HSE06 run on MnHfF6 [R-3] finished: largest on-site spin moment = 4.492 μ_B
r2SCAN run on xenotime-type GdAsO4, +2.25% shear strain between [110] and [001] finished: largest on-site spin moment = 6.935 μ_B, E(ε) − E(0) = 1.251 meV per atom, tangential stress = 1.313 GPa
SCAN run on Co1 Mn1 Se4 Zn2 [P-42m], +0.75% uniaxial strain along [001] finished: largest on-site spin moment = 4.270 μ_B
LDA run on Ni4 Yb1 Zn1 [F-43m], on the lattice of YbNi4Au (remark: 4f moments left out) finished: largest on-site spin moment = 0.000 μ_B
LDA run on Cr1 Ge1 Te3 [R-3] finished: largest on-site spin moment = 3.510 μ_B [experiment: ordered moment = 3 μB (layered van der Waals crystal, ferromagnetic, single crystal, for Cr, 10 K, magnetization)]
r2SCAN run on half-Heusler ErPtBi, +2% biaxial strain in the (001) plane, other dimensions held finished: largest on-site spin moment = 2.827 μ_B, E(ε) − E(0) = 12.29 meV per atom, average of the two in-plane principal stresses (tension taken as positive) = 3.910 GPa
LDA run on orthorhombic CuGeO3 (remark: not the ground state) finished: largest on-site spin moment = 0.346 μ_B
HSE06 run on wolframite NiWO4, +3% biaxial strain in the (100) plane (remark: not the ground state) finished: largest on-site spin moment = 1.767 μ_B, E(ε) − E(0) = 16.75 meV per atom, average of the two in-plane principal stresses (tension taken as positive) = 8.322 GPa [experiment: unstrained NiWO4 (P2/c): ordered moment = 2.25 μB (single crystal, for Ni, single-crystal neutron diffraction)]